Task: estimate the DFT-PBEsol result for MoNiSi (F-43m).
Answer: calculated density 7.144 g cm⁻³, average nearest-neighbor distance ⟨d_NN⟩ 2.398 Å, a-axis length 5.538 Å and mean distance between the molybdenum site and the 4 closest atoms 2.398 Å

Task: estimate the PBE+D4 result for In2Al2N3P (Pmm2) (+1.5% uniaxial strain along [100]).
Answer: mean density of states in a window of roughly ±0.2 eV centred on E_F 0.069 states/eV per atom

Q: What does DFT-PBE give for Zr2CN (No. 12) ((001)-plane biaxial strain: +3.6%)?
A: The a-axis length is 11.31 Å, the lattice constant b is 3.412 Å, the length of lattice vector c is 5.610 Å, the calculated density is 6.504 g cm⁻³, the average nearest-neighbor distance ⟨d_NN⟩ is 2.310 Å and the minimum first-shell distance around Zr is 2.307 Å.

Q: What does revPBE give for CeAg2P2 (No. 129) (remark: doubtful: it includes the strain energy of another functional's geometry)?
A: The E_f is -0.35 eV atom⁻¹.

Q: What does PET-OMat-S+D3(BJ) (machine-learned potential) give for YSc2AlN4 (I-4m2)?
A: The lowest Γ-point phonon frequency excluding acoustic modes (imaginary reported as negative) is -194.7 cm-1.

Q: What does DFT-PBE give for Cs2PbSnI6 (No. 83) ((001)-plane biaxial strain: -1.2%)?
A: The calculated smallest direct gap is 0.659 eV.
In the lab, Cs2PbSnI6 (alloy, Pnma) shows a band gap of 1.35 eV (film, optical absorption onset).

Q: What does DFT-PBE give for cubic BaTiO3 (Pm-3m) (+1.8% shear strain between [110] and [001])?
A: The electron band mass is 0.61 mₑ.
As measured, unstrained BaTiO3 (P4mm) has an electron mass of 6.5 m_e.

Q: What does GW (G₀W₀@PBE) give for CsGeI3 (R3m)?
A: The calculated smallest direct gap is 1.630 eV.
In experiments on it, the band gap is 1.63 eV.

Q: What does PET-OMAD-S (machine-learned potential) give for W2MoSi6 (No. 21)?
A: The bulk modulus B_0 is 211 GPa.

Q: What does vdW-DF-C09 give for NiAs-type CrTe?
A: The net spin moment is 1.89 μB/atom.
Experiment gives CrTe (P63/mmc) a saturation moment per atom of 1.25 μB (0 K).

Q: What does DFT-PBEsol give for SrPBr (No. 107)?
A: The calculated density is 3.633 g cm⁻³, the average nearest-neighbor distance ⟨d_NN⟩ is 2.622 Å, the a-axis length is 4.182 Å, the length of lattice vector c is 10.37 Å and the mean radius of the first coordination shell around the bromine site is 2.423 Å.

Task: estimate the DFT (r2SCAN) result for alpha-WP2.
Answer: mean density of states in a window of roughly ±0.2 eV centred on E_F 0.269 states/eV per atom